DFT results

With DFT-LDA, we obtain for Cs<sub>2</sub>LiFeCl<sub>6</sub> (Fm-3m, no. 225) (remark: not the ground state) a magnetic moment per atom of 0.5 μB per atom. Calculations on MgRh6Ni (C2/m) with OFR2 yield a magnetic moment per atom of 0.1 μB per atom. Calculations on ZrMnPd<sub>6</sub> (P4/mmm, no. 123) with HSE06 hybrid DFT yield a magnetic moment per atom of 0.6 μB per atom. With DFT-LDA, we obtain for L10 PtFe (remark: not the ground state) a magnetic moment per atom of 0.0 μB per atom. In the lab, it shows a net moment of 1.7 μB/atom. Calculations on MoIr2Co (Amm2) with WC yield a magnetic moment per atom of 0.1 μB per atom. Calculations on Fe<sub>4</sub>Ir<sub>2</sub>GaGe (P-4m2, no. 115) with HSEsol yield a magnetic moment per atom of 1.6 μB per atom. Calculations on Co<sub>2</sub>Pt<sub>3</sub>Ni<sub>2</sub> (R3m, no. 160) with r2SCAN meta-GGA yield a magnetic moment per atom of 0.9 μB per atom. Calculations on Co<sub>3</sub>CuSn<sub>4</sub> (P3m1, no. 156) with MS-B86bl yield a magnetic moment per atom of 0.6 μB per atom. Calculations on CrMn<sub>2</sub>Pd (Fm-3m, no. 225) with HSE06 hybrid DFT (remark: doubtful) yield a magnetic moment per atom of 1.3 μB per atom. With MVS, we obtain for Pd<sub>3</sub>Fe<sub>7</sub> (C2/m, no. 12) (ferromagnetic) a magnetic moment per atom of 2.2 μB per atom. With r²SCAN+rVV10, we obtain for Na3Mn2BiO6 (C2/m) (at 15 GPa) a magnetic moment per atom of 0.0 μB per atom. Calculations on Mo<sub>4</sub>Rh<sub>8</sub>Co<sub>3</sub>Ni (Cm, no. 8) with r2SCAN meta-GGA yield a magnetic moment per atom of 0.3 μB per atom.